Calculated properties

Task: estimate the PBEsol0 result for B1 PbTe.
Answer: calculated band gap 1.5 eV
Experimentally, it has a band gap of 0.19 eV (rock salt, 4 K, earlier experiment).

Task: estimate the PBE result for C1 S1 Sn2 (space group No. 194).
Answer: N(E) within ~0.2 eV of EF 0.317 states/eV per atom

Q: What does rev-vdW-DF2 give for Ge1 O2 Sn1 (space group No. 129) ((001) plane strained biaxially by +0.8%)?
A: The electron effective mass is 0.29 m_0.

Task: estimate the MACE-MPA-0 (machine-learned potential) result for Cd4 Ge1 O12 Si1 Sn2 (space group No. 148).
Answer: E_f -1.6 eV atom⁻¹